First-principles data

rhombohedral ScGaBiAlO6 (space group R3, rhombohedral) was studied in DFT-r2SCAN, where its electron effective mass equals 0.73 m_e.
A 2D sheet of theophrastite (H2NiO2) (4-layer slab) was studied in HSE03, where its calculated band gap equals 2.83 eV. Measurements on H2NiO2 (P-3m1) find an optical gap of 3.7 eV (approximate, p-type, discharged electrode material, optical absorption).
The (11-20) surface plane of rhombohedral InGaPAs (space group R3m, rhombohedral) (4.1 Å slab) was studied in DFT-PBE, where its electron affinity equals 3.60 eV.
Bi substituting for Mo in TiMoN (space group I41md) (10% Bi) was studied in DFT-PBEsol, where its lattice constant c equals 8.356 Å, its mean distance from the doped site to its 3 nearest neighbours equals 2.517 Å and its change in volume per atom equals 4.689 %.
Within revPBE, neutral antisite Zr on the Ba sublattice in tetragonal Ba2ZrHfO6 (space group P4/mmm, tetragonal) (30-atom supercell, elemental reference states) (remark: doubtful: it includes the strain energy of another functional's geometry) is found to have a formation energy of 4.07 eV.
tetragonal CoF2 (space group P42/mnm, tetragonal) was studied in PBE+U, where its largest spin moment on one atom equals 2.764 μB. In the lab, it shows an ordered moment of 2.57 μB (for Co, at a low temperature).
F substituting for O (next to 2 Ta and 1 W) in WTaO4 (space group P-421m) (1 in 16) was studied in DFT-r2SCAN, where its density of states within about 0.4 eV of the Fermi level equals 0.324 states/eV per atom.
Al2Ni (space group C2/c) was studied in DFT-PBE, where its volume equals 13.5 Å³/atom.
Within DFT-PBEsol, W at the Hf position in orthorhombic HfTi3CN (space group Amm2, orthorhombic) (1 out of 4) is found to have a lattice constant a of 3.094 Å, a lattice constant b of 6.988 Å, a lattice constant c of 7.195 Å, a mean distance from the doped site to its 3 nearest neighbours of 2.121 Å and a change in volume per atom of -1.856 %.
The (010) surface plane of orthorhombic AgTlSe (space group Pnma, orthorhombic) (4.6 Å slab) was studied in DFT-PBEsol, where its electron affinity equals 3.42 eV.
The (100) surface of PtNiSi2 (space group Pmn21) (3.5 Å film) was studied in DFT (LDA), where its work function equals 5.09 eV.
Within DFT-PBEsol, rock-salt ScN is found to have a volume of 11.2 Å³/atom. Experiment gives it a volume of 10.94 Å³/atom (diffraction).
monoclinic H4MnO2Br2 (space group C2/m, monoclinic) was studied in DFT (LDA) (remark: not the ground state), where its magnetic moment equals 0.56 μB/atom.
A neutral vacant Sn site in trigonal SnSi2CGe2 (space group P3m1, trigonal) (cell size N_atoms = 24) was studied in DFT-PBEsol (remark: doubtful), where its net spin moment of the cell equals 0.122 μB and its largest spin moment on one atom equals 0.012 μB.
hexagonal Zr5CuSn3 (space group P63/mcm, hexagonal) was studied in r2SCAN+rVV10+SOC, where its formation energy equals -0.64 eV/atom.
triclinic Ga3Al3As4P2 (space group P1, triclinic) was studied in DFT-r2SCAN, where its formation energy equals -0.57 eV/atom.